Simulation summary

With DFT-PBE, we obtain for KSb (P2$_{1}$/c) an a of 7.282 angstrom, a cell length b of 7.082 angstrom, a cell parameter along the c axis of 13.562 angstrom and a β of 114.92 degrees. In the lab, it shows a = 7.156, b = 6.917, c = 13.355 Å (diffraction, on the paper's own axes).
With optB86b-vdW, we obtain for rock-salt NaH a ΔH$_{f}$ of -0.27 eV/atom. As measured, NaH (Fm-3m) has a formation enthalpy of -56.31 kJ/mol, or -0.2918 eV/atom (powder, tabulated standard enthalpy of formation).
Calculations on Ru2TiSi (Fm-3m) with MACE-MPA-0 (a learned potential that was trained on PBE), at its own relaxed structure and not DFT's yield a ΔH$_{f}$ of -0.88 eV/atom.
With DFT-PBEsol, we obtain for Tl4PbTe3 (I4/mcm) an a of 8.754 angstrom and a cell parameter along the c axis of 13.043 angstrom. When it is measured, a = 8.849, c = 13.059 Å (diffraction).
With DFT-PBEsol, we obtain for defect chalcopyrite Ga$_{2}$ZnS$_{4}$ an atomic volume of 20.4 A^3/atom.
With vdW-DF-cx, we obtain for CaSiN2 (Pbca) a ΔH$_{f}$ of -1.40 eV/atom.
With PBE+D3, we obtain for α-PbAlO$_{4}$B a G$_{iso}$ of 48.1 GPa, a Young's modulus (isotropic average) of 121 GPa, an aggregate Poisson's ratio of 0.255, a stiffness matrix element C11 of 82.6 GPa, a stiffness matrix element C12 of 34.6 GPa and a stiffness matrix element C13 of 85.4 GPa.
With rVV10, we obtain for NaTl-type AlLi an atomic volume of 16.0 A^3/atom.
Calculations on chalcopyrite GaCuTe$_{2}$ (geometry optimized at the r²SCAN+rVV10 level) with LC-ωPBE yield a theoretical E$_{g}$^dir of 5.68 eV. Measurements on GaCuTe2 (I-42d) find a band gap of 1.24 eV (at about 300 K).
Calculations on Fe$_{3}$Si (Fm-3m) with r2SCAN+rVV10 yield a ΔH$_{f}$ of -0.22 eV/atom. Measurements on it find a formation enthalpy of -94.1 kJ/mol (298 K).
With SCAN, we obtain for TiRh (P4/mmm) a ΔH$_{f}$ of -0.89 eV/atom. As measured, TiRh (phase not stated) has a formation enthalpy of -143 kJ/mol, or -0.741 eV/atom (calorimetry at 1400 K, high-temperature mixing calorimetry).
With PBE+D3, we obtain for bixbyite-type Tm$_{2}$S$_{3}$ a ΔH$_{f}$ of -2.16 eV/atom.
With revPBE, we obtain for cubic SnNb$_{3}$ a stiffness matrix element C33 of 206 GPa, a stiffness matrix element C44 of 23.7 GPa and a stiffness matrix element C66 of 23.7 GPa. In experiments on it, the C44 is 39.6 GPa (single crystal, 300 K, 24.5 at.% Sn, ultrasonic).
Calculations on CsCeCdSe3 (Cmcm) with r2SCAN+rVV10 yield an a of 4.396 angstrom, a cell length b of 15.705 angstrom and a cell parameter along the c axis of 11.422 angstrom. Measurements on CsCeCdSe3 (Cmcm) find a = 4.388, b = 15.758, c = 11.424 Å (153 K, diffraction, on the paper's own axes).
Calculations on YNiC2 (Amm2) with DFT-PBEsol yield an atomic volume of 11.8 A^3/atom.
Calculations on AlB2-type CrB$_{2}$ with DFT-PBE yield a ΔH$_{f}$ of -0.35 eV/atom. As measured, it has a formation enthalpy of -0.43323 eV/atom (298 K).
With r2SCAN+rVV10, we obtain for tetragonal Ru$_{2}$Ge$_{3}$ an atomic volume of 15.1 A^3/atom. Experimentally, Ru2Ge3 (P-4c2) has a volume of 14.76 Å³/atom (diffraction).
With DFT-PBEsol, we obtain for MnP-type PdGe (Pnma) an a of 5.747 angstrom, a cell length b of 3.549 angstrom and a cell parameter along the c axis of 6.209 angstrom. In experiments on it, a = 5.782, b = 3.481, c = 6.259 Å (on the paper's own axes).
Calculations on antifluorite K2Se (Fm-3m) with r2SCANh yield an a of 7.679 angstrom. In experiments on K2Se (Fm-3m), a = 7.68 Å (fluorite, X-ray diffraction).
Calculations on alpha-Zr (P6$_{3}$/mmc) with vdW-DF2 yield an atomic volume of 24.6 A^3/atom. When it is measured, the volume is 23.28 Å³/atom (diffraction).
Calculations on Pb$_{2}$KCl$_{5}$ (P2$_{1}$/c) with DFT-r2SCAN (remark: it relaxed far from the starting structure; the highest of several in any direction) yield a LO phonon frequency at Γ of 227 cm-1.
Calculations on skutterudite Os$_{4}$CeP$_{12}$ with B3LYP yield a theoretical E$_{g}$^dir of 0.63 eV. As measured, it has an optical gap of 0.3 eV (filled skutterudite, optical).
Calculations on δ3-MoN with revPBE yield a theoretical bandgap of 0.00 eV. Experimentally, MoN (P63mc) has a band gap of 0 eV (hexagonal, ordered, a metal, no gap).
Calculations on ReB$_{4}$ (P6$_{3}$/mmc) with DFT-HSE06 yield a stiffness matrix element C33 of 1094 GPa, a stiffness matrix element C44 of 207 GPa and a stiffness matrix element C66 of 246 GPa.
With DFT-HSE06, we obtain for Pb$_{2}$Nb$_{2}$O$_{15}$Se$_{4}$ (C2/c) a theoretical E$_{g}$^dir of 4.06 eV.
With B3LYP, we obtain for chalcopyrite CdGeP$_{2}$ (I-42d) (geometry optimized with r2SCAN) a theoretical E$_{g}$^dir of 1.85 eV. Experimentally, it has a band gap of 1.72 eV.
Calculations on Heusler AlHfNi$_{2}$ with r2SCAN+rVV10 yield a net magnetic moment μ of 0.00 Bohr magnetons per atom.
Calculations on ZrSeS (P3m1) with r2SCAN+rVV10 yield a crystal cohesive energy of 5.60 eV/atom.
With MS2, we obtain for Li2MoO4 (R-3) a theoretical E$_{g}$^dir of 4.73 eV.
Calculations on V$_{3}$LiO$_{8}$ (P2$_{1}$/m) with revPBE (remark: the highest of several in any direction) yield a LO phonon frequency at Γ of 1023 cm-1.
With r2SCAN+rVV10, we obtain for α-Al$_{2}$O$_{3}$ a G$_{iso}$ of 167 GPa, a Young's modulus (isotropic average) of 412 GPa, an aggregate Poisson's ratio of 0.235, a stiffness matrix element C11 of 504 GPa, a stiffness matrix element C12 of 165 GPa and a stiffness matrix element C13 of 123 GPa. In experiments on it, the shear modulus is 163.2 GPa (295 K, Voigt-Reuss-Hill average of measured elastic constants), the Young's modulus is 386 GPa (ceramic, sintered), the Poisson's ratio is 0.23 (ceramic, sintered), the C11 is 495 GPa (sapphire, 293 K), the C12 is 163.97 GPa (trigonal, single crystal, 300 K) and the C13 is 115 GPa (sapphire (corundum), 298 K).
With DFT-PBEsol, we obtain for ErCl$_{3}$ (C2/m) an atomic volume of 31.8 A^3/atom.